First-principles data

1. C8H6S2 (P21/c): HSE06+D3 (remark: doubtful) orientationally averaged effective hole mass (harmonic average) 4.966 m₀
2. AlBN2 (P21/m): r2SCAN+D3(BJ) lattice parameter a 4.271 angstrom, b lattice parameter 2.455 angstrom, c lattice constant 8.506 angstrom, ρ 2.473 g/cc, nearest-neighbor distance averaged over all atoms 1.578 angstrom, lattice angle β of the conventional cell 97.81 degrees
3. lanthanum scandate (LaScO3) (P3m1, #156): PBEsol (remark: doubtful: the cell is unstable against strain in DFT) C11 201.9 GPa, C12 157.3 GPa, C13 83.59 GPa, C33 142.2 GPa, C44 66.85 GPa
4. RhCo2Pt2Al5 (P4/mmm, #123): PBEsol+DMFT maximum PM-phase persistent d-shell moment 0.300 Bohr magnetons, instantaneous d-shell moment (maximum over sites) 1.349 Bohr magnetons, effective mass enhancement 1.414
5. Y5N3O3 (Pmm2): HLE16 (remark: doubtful) orientationally averaged effective hole mass (harmonic average) 1.673 m₀
6. MoPt (Pmma, #51): EAM (force field) V/N 16 Å3/atom
7. beta-molybdenum disilicide: TPSS V/N 13 Å3/atom; vs measured: MoSi2 (I4/mmm): volume = 13.42 Å³/atom (diffraction)
8. Ag2MgSiTe4 (I-4, #82): PET-OMat-S (machine-learned potential) enthalpy of formation -0.3 eV atom⁻¹
9. GeP (R-3m): r2SCAN+rVV10 V/N 22 Å3/atom; vs measured: GeP (C2/m): volume = 20.75 Å³/atom (90 K, diffraction)
10. ZrGa6 (Fm-3m, #225): OFR2 electronic DOS in a window of about ±0.2 eV centered on the Fermi energy 0.450 states/eV per atom
11. C6NH6Br3 (P21/m, #11), -3% biaxial strain in the (001) plane: r2SCAN+D3(BJ) longest H–neighbour distance in the first coordination sphere 1.085 angstrom
12. Co3PdNi4 (C2/m, #12), +2% biaxial strain in the (100) plane: PBEsol electronic DOS in a window of about ±0.2 eV centered on the Fermi energy 1.226 states/eV per atom, degree of spin polarisation around EF -74.30 %, maximum atom-resolved spin moment 1.744 Bohr magnetons, total energy per atom referenced to zero strain 7.566 meV atom⁻¹, average in-plane stress (tensile positive) 5.150 GPa
13. Sr3CoC3P2N (Pm): SevenNet-l3i5 (machine-learned potential) V/N 22 Å3/atom
14. RuRh2In3 (I4/mmm), +2.25% biaxial strain in the (001) plane, other dimensions held: PBEsol electronic DOS in a window of about ±0.4 eV centered on the Fermi energy 0.376 states/eV per atom, total energy per atom referenced to zero strain 18.50 meV atom⁻¹, average in-plane stress (tensile positive) 7.923 GPa
15. HfWVTe6 (P3m1, #156): optB88-vdW electronic DOS in a window of about ±0.2 eV centered on the Fermi energy 0.518 states/eV per atom, degree of spin polarisation around EF 45.03 %, maximum atom-resolved spin moment 1.577 Bohr magnetons
16. titanium diselenide (TiSe2) (R-3m, #166), +2.4% biaxial strain in the (0001) plane: LDA (remark: doubtful: the average over energy may be far from the value at the Fermi level itself, and can even change the other way) electronic DOS in a window of about ±0.2 eV centered on the Fermi energy 0.317 states/eV per atom
17. Ag2InGaSeTe3 (Cm, #8), Cm order with 50% unlike pairs: HSE06 calculated E_gap 0.5 eV
18. Cd2MgSSe2 (P-3m1): PBEsol enthalpy of formation -0.7 eV atom⁻¹
19. PbMoF6 (P312, #149): PBEsol maximum atom-resolved spin moment 1.647 Bohr magnetons
20. germanium selenide (GeSe) (I4/mmm, #139): TASK photon energy at which the absorption coefficient reaches 10 μm⁻¹ 0.749 eV, reflectance at 589 nm 63.03 %, extinction coefficient at 589 nm 4.032, 193 nm refractive index 0.518, extinction coefficient at 193 nm 1.852; vs measured: GeSe (Pnma): refractive index = 4.25 (at 589 nm)
21. Ba2Sc2S5 (Ima2, #46): PET-OMAD-S (machine-learned potential) compression modulus 52 GPa
22. InGaAlP3 (I4mm, #107): PET-MAD-S 1.6 (machine-learned potential) (remark: without LO-TO splitting) top zone-centre optical mode 387 cm⁻¹
23. carbon disulfide (CS2) (P42/mnm, #136), at 1.5 GPa: LDA CBM effective mass 0.69 m₀
24. Sc5RhAu4 (P4/mmm, #123): LDA electronic DOS in a window of about ±0.2 eV centered on the Fermi energy 0.748 states/eV per atom